Calculated properties

GaSe (space group P63/mmc)
functional: PBE
a: 3.836 Å
lattice parameter c: 6.767 Å
crystal density: 5.726 g/cc
average nearest-neighbour interatomic distance: 2.787 Å
minimum distance from Ga to its nearest neighbors: 2.787 Å
maximum distance from Ga to its first-shell neighbors: 2.787 Å
lab value: GaSe (hexagonal, P63/mmc): density 5.03 g/cm³

SnZnS<sub>2</sub> (space group P4mm)
functional: rev-vdW-DF2
a: 4.822 Å
lattice parameter c: 3.861 Å
crystal density: 4.591 g/cc
average nearest-neighbour interatomic distance: 2.510 Å

CdSnSiGeO7 (space group P1), -2% biaxial strain in the (001) plane
functional: PBE
a: 4.715 Å
cell parameter along the b axis: 5.436 Å
lattice parameter c: 5.713 Å
crystal density: 5.273 g/cc
average nearest-neighbour interatomic distance: 1.764 Å
minimum distance from O to its nearest neighbors: 1.615 Å

WSiC<sub>2</sub> (space group P6<sub>3</sub>mc), -3% isotropic strain within the (0001) plane
functional: PBE
a: 3.015 Å
lattice parameter c: 11.43 Å
crystal density: 8.708 g/cc
average nearest-neighbour interatomic distance: 1.912 Å
minimum distance from Si to its nearest neighbors: 1.837 Å
maximum distance from Si to its first-shell neighbors: 1.950 Å

Ti3VC2N2 (space group R3m)
functional: PBEsol
a: 2.981 Å
lattice parameter c: 29.13 Å
crystal density: 5.479 g/cc
average nearest-neighbour interatomic distance: 2.093 Å
minimum distance from Ti to its nearest neighbors: 2.079 Å
maximum distance from Ti to its first-shell neighbors: 2.134 Å

GaAlN2 (space group P3m1), +2.4% uniaxial strain along [1-100]
functional: PBE
a: 3.224 Å
lattice parameter c: 15.35 Å
crystal density: 4.565 g/cc
average nearest-neighbour interatomic distance: 1.928 Å
minimum distance from N to its nearest neighbors: 1.909 Å
maximum distance from N to its first-shell neighbors: 1.989 Å

WMo<sub>2</sub> (space group P-3m1)
functional: PBEsol
a: 4.438 Å
lattice parameter c: 2.720 Å
crystal density: 13.45 g/cc
average nearest-neighbour interatomic distance: 2.716 Å

Lu3NiGa5 (space group P-62m), +1% uniaxial strain along [0001]
functional: PBE
a: 6.773 Å
lattice parameter c: 4.217 Å
crystal density: 9.239 g/cc
average nearest-neighbour interatomic distance: 2.687 Å
minimum distance from Lu to its nearest neighbors: 2.767 Å
maximum distance from Lu to its first-shell neighbors: 3.553 Å

Li<sub>2</sub>Ag<sub>4</sub>O<sub>3</sub> (space group P-3m1)
functional: PBE+D3(BJ)
a: 3.082 Å
lattice parameter c: 13.65 Å
crystal density: 7.298 g/cc
average nearest-neighbour interatomic distance: 2.170 Å

BaSrZr<sub>2</sub>O<sub>6</sub> (space group P4/mmm), -1.6% isotropic strain within the (110) plane
functional: PBE
a: 4.195 Å
lattice parameter c: 8.275 Å
crystal density: 5.741 g/cc
average nearest-neighbour interatomic distance: 2.245 Å
minimum distance from Ba to its nearest neighbors: 2.926 Å
maximum distance from Ba to its first-shell neighbors: 3.007 Å

TiSeTe (space group P-3m1), +1% isotropic strain within the (0001) plane
functional: PBE+D3(BJ)
a: 3.600 Å
lattice parameter c: 12.71 Å
crystal density: 5.923 g/cc
average nearest-neighbour interatomic distance: 2.629 Å
minimum distance from Te to its nearest neighbors: 2.800 Å
maximum distance from Te to its first-shell neighbors: 2.800 Å
lab value: unstrained TiSeTe (CdI2 type, P-3m1): density 5.79 g/cm³ (X-ray diffraction)

InSc<sub>3</sub>O<sub>6</sub> (space group R3)
functional: PBE
a: 5.418 Å
lattice parameter c: 14.51 Å
crystal density: 4.670 g/cc
average nearest-neighbour interatomic distance: 2.087 Å
minimum distance from Sc to its nearest neighbors: 2.076 Å
maximum distance from Sc to its first-shell neighbors: 2.222 Å

distorted 1T-NbTe<sub>2</sub>, +1.6% isotropic strain within the (001) plane
functional: r2SCAN+D3(BJ)
a: 14.90 Å
cell parameter along the b axis: 3.725 Å
lattice parameter c: 9.356 Å
crystal density: 7.142 g/cc
average nearest-neighbour interatomic distance: 2.747 Å
minimum distance from Te to its nearest neighbors: 2.670 Å
lab value: NbTe2 (C2/m): a = 19.321, b = 3.634, c = 9.308 Å (295 K, powder XRD, on the paper's own axes); unstrained NbTe2 (C2/m): density 7.6 g/cm³

ordered Sn<sub>0.5</sub>Ge<sub>0.5</sub>O<sub>2</sub> (space group Pmn2<sub>1</sub>)
functional: PBE
a: 3.093 Å
cell parameter along the b axis: 9.340 Å
lattice parameter c: 4.634 Å
crystal density: 6.335 g/cc
average nearest-neighbour interatomic distance: 1.963 Å
minimum distance from Sn to its nearest neighbors: 2.044 Å

FeTi2S2Se2 (space group C2/m), at 10 GPa
functional: PBEsol
a: 12.16 Å
cell parameter along the b axis: 3.280 Å
lattice parameter c: 5.646 Å
crystal density: 6.104 g/cc
average nearest-neighbour interatomic distance: 2.292 Å
minimum distance from Se to its nearest neighbors: 2.315 Å

LaCoAl<sub>2</sub> (space group Cmmm), +3% isotropic strain within the (001) plane
functional: PBE
a: 4.397 Å
cell parameter along the b axis: 18.58 Å
lattice parameter c: 4.028 Å
crystal density: 5.083 g/cc
average nearest-neighbour interatomic distance: 2.668 Å
minimum distance from Al to its nearest neighbors: 2.416 Å